DFT results

| Compound | Symmetry | Case | Theory | Result | experimental value |
|---|---|---|---|---|---|
| monoclinic Rh4SrSi3 | No. 11 | - | r2SCAN | r.m.s. velocity on the Fermi surface 4.04 10⁵ m/s; plasma frequency along the a axis 3.45 eV; unscreened plasma frequency along b 3.48 eV; Drude plasma frequency for E ∥ c 1.85 eV | - |
| tetragonal VSnO4 | No. 109 | - | r2SCAN | net magnetization 0.00 Bohr magnetons per atom | - |
| Cu6TaNbTe8 | P-4m2 | - | HSE06 with independent particles, at long wavelengths | Δn(ω→0) (IPA on HSE06 bands) 0.000; zero-frequency refractive index n(0) from HSE06 bands in the IPA 2.98 | - |
| trigonal HfSeS | No. 156 | (0001) facet | r²SCAN+rVV10 | specific surface energy 0.16 J/m² | - |
| Nb2CAs MAX phase | - | - | anisotropic Eliashberg theory in r²SCAN | r2SCAN superconducting critical temperature from the anisotropic Eliashberg equations 1.0 K | superconducting temperature = 2 K (roughly) |
| ZnGa2GeN4 | I-42m | - | r²SCAN+rVV10 | calculated density 6.14 g/cc; E_compound − E_competing phases 5 meV atom⁻¹; cohesion energy 4.42 eV/atom | - |
| triclinic VZn2BiO6 | No. 2 | - | r²SCAN+rVV10 | volume per atom 12.8 Å³ per atom | - |
| monoclinic Tc2ZrPa | No. 11 | - | r2SCAN | calculated density 11.30 g/cc; E_compound − E_competing phases 143 meV atom⁻¹; cohesion energy 6.40 eV/atom; density of states at the Fermi level 0.71 per eV per atom | - |